Calculated properties

| Formula | Symmetry | System | Method | Volume per atom [Å³/atom] | expt. |
|---|---|---|---|---|---|
| AlGaIn2P4 | P-4m2 | - | GFN1-xTB (tight binding) | 23.8 | - |
| SnRh | P2_13 | +0.5% uniaxial strain along [110] | PET-MAD-S 1.6 (machine-learned potential) | 17.1 | unstrained SnRh (P213): volume 16.92 Å³/atom (diffraction) |